Computed values

chromium(II) bromide (C2/m, #12); PBE+D3(BJ) (remark: not the ground state); largest spin moment on one atom 3.675 μB; energy relative to the P42/mnm structure -3.77 meV/atom
LiLaTi2O6 (I-42m); BLYP (remark: doubtful); mean electron effective mass 0.76 m_e
rhombohedral BiFeO3 (R3c); rSCAN; net magnetic moment 0.00 μB/atom; vs lab value: BiFeO3 (perovskite): saturation moment per atom 0.01 μB (in a saturating field, 5 K, weak ferromagnetism of canted antiferromagnet, epitaxial film, SQUID magnetometry)
ZnMg3S4 (Pm-3m, #221); PBE; density 3.156 g/cm³; mean distance to the nearest neighbour 2.598 Å; lattice constant a 5.195 Å; mean distance from the Zn site to its 6 nearest neighbours 2.598 Å
Sn2S3Se (Imm2); PBE; calculated smallest direct gap 0.717 eV
Mo3WTe8 (P-6m2, #187), uniaxial strain ε = -2% along [11-20]; rVV10; energy relative to the unstrained cell 3.736 meV/atom; uniaxial stress, positive in tension -2.304 GPa
Hg2SSe (P3m1); PBEsol+D3(BJ) (remark: doubtful: it includes the strain energy of another functional's geometry); formation energy -0.17 eV/atom
A-type lanthanum oxide, (0001) plane strained biaxially by -0.8%; PBEsol; volume 15.9 Å³/atom; vs lab value: unstrained La2O3 (Ia-3): volume 18.62 Å³/atom (diffraction)
ScSi2TaO8 (I-4m2, #119); PBEsol; static dielectric constant 13.5
TiPbO2Se (P4/mmm, #123); RPBE; volume 17.5 Å³/atom
cubic cesium lead bromide (Pm-3m, #221); PBE; calculated smallest direct gap 1.792 eV
BaSr2Zr3O9 (P4/mmm); rigid-ion Morse (force field); volume 14.5 Å³/atom
CaF2-type Ga2Pt; optB88-vdW; formation energy -0.55 eV/atom
Fe6AgSn4 (R-3m); LDA; net magnetic moment 1.07 μB/atom
NaLiGa8 (C2/m); rVV10; density of states within about 0.2 eV of the Fermi level 0.214 states/eV per atom
InBP2 (P-3m1, #164); r²SCAN+rVV10; formation energy 0.30 eV/atom
MoPt2-type Ni2V, (100) plane strained biaxially by -0.5%; r2SCAN (remark: doubtful: the average over energy may be far from the value at the Fermi level itself, and can even change the other way); density of states within about 0.2 eV of the Fermi level 0.837 states/eV per atom
MoWS3Se, 2D sheet, ΔL/L_0 = +1.6% along the in-plane direction orthogonal to a shortest lattice vector, other dimensions clamped; r2SCAN (remark: doubtful); ionization energy 5.99 eV
Sb4P3I3 (Pm, #6), external pressure of 1 GPa; r2SCAN (remark: doubtful); density of states within about 0.4 eV of the Fermi level 0.226 states/eV per atom
TiCuSn (P63mc); PBE (remark: doubtful); density of states within about 0.2 eV of the Fermi level 0.593 states/eV per atom
dhcp aluminum; revPBE+D3(BJ); volume 15.5 Å³/atom; vs lab value: Al (Fm-3m): volume 16.41 Å³/atom (diffraction)
Mg5S3Se2 (I-4m2, #119); revTPSS (remark: doubtful: it includes the strain energy of another functional's geometry); formation energy -1.41 eV/atom
Ni2SeO (P4/mmm), at 7.5 GPa; revPBE; density of states within about 0.2 eV of the Fermi level 0.797 states/eV per atom; mean Fermi velocity 4.506 10⁵ m/s; spin polarisation near the Fermi level -14.34 %; largest spin moment on one atom 0.770 μB
TiAl (Cmmm); r2SCAN; density of states within about 0.2 eV of the Fermi level 0.793 states/eV per atom
t-hafnium oxide, uniaxial strain ε = +1% along [001]; PBE; lattice constant a 3.586 Å; lattice constant c 5.281 Å; density 10.30 g/cm³; mean distance to the nearest neighbour 2.060 Å; shortest distance from O to its first shell of neighbours 2.060 Å; longest distance from O to its first shell of neighbours 2.060 Å; vs lab value: unstrained HfO2 (tetragonal, P42/nmc): density 10.1 g/cm³
WTa2N3 (R32, #155); LDA; lowest optical phonon at the zone centre (negative if imaginary) 178.4 cm⁻¹
TaPb2BiO6 (P4/mmm, #123), external pressure of 12 GPa; MACE-MPA-0 (machine-learned potential); volume 14.4 Å³/atom
scandium niobate (P-4m2, #115); revTPSS; calculated smallest direct gap 2.157 eV; vs lab value: ScNbO4 (P2/c): optical gap 4.8 eV (from a fit with excitons, not a Tauc plot, at room temperature, by diffuse reflectance, on a powder)
germanium selenide, 2D sheet, strained -1.5% along both in-plane axes; PBEsol; energy relative to the unstrained cell 4.820 meV/atom; mean in-plane stress, positive in tension -1.198 N/m
TiSnPb2O6 (Pm, #6); PBEsol+U; calculated band gap 2.17 eV
Al2TlKCl8 (Cmmm, #65); RPBE; mean electron effective mass 0.69 m_e
Mn2SiMoO7 (Cm, #8); PBE+U; net magnetic moment 0.91 μB/atom